Calculated properties

TlMgSbBr6 (P312), at 2 GPa by DFT (r2SCAN) -> mean atomic volume 32 Å³ per atom
NbRh (P2/m) by MACE-MPA-0 (machine-learned potential) -> mean atomic volume 16 Å³ per atom; vs observed: NbRh (P4/mmm): volume 15.38 Å³/atom (diffraction)
Sr2CoN2O8 (C2/m) by MACE-MPA-0 (machine-learned potential) -> mean atomic volume 14 Å³ per atom
Na2MnSnSe4 (I-4), +2.4% uniaxial strain along [001] by DFT (PBEsol) -> mean atomic volume 28 Å³ per atom